La2FeAlO6 in I4/m, tetragonal, under biaxial strain of -1.5% in the (001) plane | r2SCAN+rVV10 (remark: not the ground state) | volume per atom: 11.2 Å3/atom
GeSe in R-3m, rhombohedral | vdW-DF3-opt2 | volume per atom: 23.8 Å3/atom [experimental value: GeSe (Pnma): volume = 22.91 Å³/atom (diffraction)]
ZrSnGe2O8 in Imm2, orthorhombic | DFT-PBEsol | volume per atom: 11.0 Å3/atom
Ca2Ag2SeTeF2 in P4mm | DFT-HSE06 | volume per atom: 19.8 Å3/atom
Gd2Co2Si5Ge in Amm2 | MACE-MPA-0 (machine-learned potential) | volume per atom: 16.3 Å3/atom
Ni2Co3Pd in P-6m2, hexagonal | EAM (force field) | volume per atom: 11.8 Å3/atom
La4O in Pm-3m, cubic | DFT-r2SCAN | volume per atom: 28.1 Å3/atom
Sr2Ga3Al4Si in P-4m2, tetragonal | MACE-MPA-0 (machine-learned potential) | volume per atom: 21.3 Å3/atom
MgZnCd5O7 in Cm | r2SCAN+D4 | volume per atom: 14.7 Å3/atom
BaMg2O3 in P-3m1, trigonal | SevenNet-l3i5 (machine-learned potential) | volume per atom: 13.1 Å3/atom
InGa6P7 in R3m, rhombohedral, at 6 GPa | GFN1-xTB (tight binding) | volume per atom: 21.2 Å3/atom
HfMo5Ga2 in P-4m2, tetragonal | SOGGA | volume per atom: 15.4 Å3/atom